{"compound": "C6H4ClNO2", "space_group": "P1", "system": "at 6 GPa", "method": "HSE06+D3(BJ)", "calculated band gap [eV]": 3.9}
{"compound": "CrNi3", "space_group": "Pmmm", "method": "DFT-PBEsol", "calculated band gap [eV]": 0.0}
{"compound": "CuZnHgBSe4", "space_group": "I-4", "method": "DFT-HSE06", "calculated E_g (direct) [eV]": 1.322, "directionally averaged hole effective mass (harmonic mean) [m0]": 0.279}
{"compound": "In4AlAs5", "space_group": "Cm", "system": "-1.5% biaxial strain in the (100) plane", "method": "DFT-r2SCAN", "calculated E_g (direct) [eV]": 0.545}
{"compound": "InSiGe2C3N", "space_group": "Pm", "method": "DFT (LDA)", "remark": "doubtful: it includes the strain energy of another functional's geometry", "formation energy from the elements [eV/atom]": 0.1}
{"compound": "Ta3Ti2W3", "space_group": "Immm", "system": "+0.8% uniaxial strain along [001]", "method": "r2SCAN+SOC", "calculated band gap [eV]": 0.0}
{"compound": "Be6CdHgS8", "space_group": "F-43m", "method": "DFT-PBEsol", "photon energy at which the absorption coefficient reaches 10 μm⁻¹ [eV]": 3.353, "optical reflectivity at a wavelength of 589 nm [%]": 21.79, "refractive index n (λ = 589 nm)": 2.751, "589 nm extinction coefficient": 0.000, "refractive index n (λ = 193 nm)": 3.001, "193 nm extinction coefficient": 2.269}
{"compound": "Mo2W3Ni", "space_group": "Amm2", "system": "at 8 GPa", "method": "HSEsol", "calculated band gap [eV]": 0.0}
{"compound": "RbBeAs", "space_group": "P63/mmc", "system": "on the lattice of RbBeP", "method": "RS-DDH", "calculated band gap [eV]": 1.3}
{"compound": "P", "space_group": "Pa-3", "method": "r2SCAN+D3(BJ)", "volume [Å^3/atom]": 35, "measured": "P (Cmce): volume = 19.03 Å³/atom (293 K, diffraction)"}
{"compound": "Sr2SnBr8", "space_group": "C2/m", "method": "HSE06+BSE", "binding energy of the first direct exciton [eV]": 0.734, "first bright exciton energy E_X [eV]": 1.318}
{"compound": "Rb2LiAuH6", "space_group": "I4/mmm", "system": "-1% uniaxial strain along [100]", "method": "DFT-HSE06", "unit cell dimension c [Å]": 10.05, "density ρ [g cm⁻³]": 3.855, "nearest-neighbor distance averaged over all atoms [Å]": 1.937, "d_min(H–first shell) [Å]": 1.633, "first-shell H bond distance (max.) [Å]": 1.777}
{"compound": "C34H20F4O2", "space_group": "P-1", "system": "at 4.5 GPa", "method": "HSE06+D3(BJ)", "calculated band gap [eV]": 1.5}
{"compound": "WCo7", "space_group": "Fm-3m", "method": "DFT (LDA)", "B_0 [GPa]": 274}
{"compound": "TaIrGe", "space_group": "P-43m", "method": "DFT-r2SCAN", "density ρ [g cm⁻³]": 13.18, "nearest-neighbor distance averaged over all atoms [Å]": 2.595, "unit-cell parameter a [Å]": 6.079}
{"compound": "Li2CaGe", "space_group": "Fm-3m", "method": "PET-OMAD-S (machine-learned potential)", "volume [Å^3/atom]": 18}
{"compound": "NbMoAs4", "space_group": "P2/m", "system": "+2.25% shear strain between [010] and [001]", "method": "DFT-HSE06", "calculated band gap [eV]": 0.0}
{"compound": "IrNi2Sn", "space_group": "P4/mmm", "method": "RPA@r2SCAN", "remark": "doubtful: it includes the strain energy of another functional's geometry", "formation energy from the elements [eV/atom]": -0.2}
{"compound": "Rb2CuBr7", "space_group": "I4/mmm", "method": "evGW0@PBEsol", "calculated band gap [eV]": 2.0}
{"compound": "CaCuAs", "space_group": "I41md", "method": "r2SCAN-L", "calculated band gap [eV]": 0.0}
{"compound": "Zr2Pt6B", "space_group": "Fm-3m", "method": "MACE-MPA-0 (machine-learned potential)", "formation energy from the elements [eV/atom]": -0.8}
{"compound": "CuGeS3", "space_group": "P21/m", "method": "r2SCAN+rVV10", "volume [Å^3/atom]": 20}
{"compound": "YB6", "space_group": "Pm-3m", "method": "DFT-PBEsol", "volume [Å^3/atom]": 10}
{"compound": "InGaZnO4", "space_group": "R3m", "method": "vdW-DF3-opt2", "conduction-band effective mass [m0]": 0.19, "measured": "InGaZnO4 (amorphous): electron mass = 0.34 m_e"}